DFT results

K3N (space group R-3c), no spin
functional: r2SCAN
volume: 48 Å³/atom
experimental value: K3N (P63/mcm): volume = 49.98 Å³/atom (diffraction)

Cu3NbSe2S2 (space group P-42m)
functional: r²SCAN+rVV10
volume: 21 Å³/atom

rock-salt rubidium bromide
functional: r²SCAN+rVV10
volume: 40 Å³/atom
experimental value: volume = 40.65 Å³/atom (diffraction)

SrY3Pt2As4 (space group R3m)
functional: r2SCAN
volume: 23 Å³/atom

tetragonal Ag₉Ga₃Ti₄ (space group P4/mmm)
functional: r²SCAN+rVV10
volume: 16 Å³/atom

rhombohedral AlCOSc (space group R3̄m)
functional: HSE06
volume: 12 Å³/atom
experimental value: volume = 11.55 Å³/atom (293 K, diffraction)

cubic InRh₂Y (space group Fm3̄m)
functional: r2SCAN
volume: 18 Å³/atom

tetragonal B₂Cr₂Ir (space group P4/mbm)
functional: PBEsol
volume: 10 Å³/atom